DFT results

crystal	symmetry	theory	volume per atom [Å3/atom]	experimental value
cobalt fluoride (CoF3)	I4/mcm	r2SCAN+U	14	CoF3 (R-3c): volume = 12.09 Å³/atom (diffraction)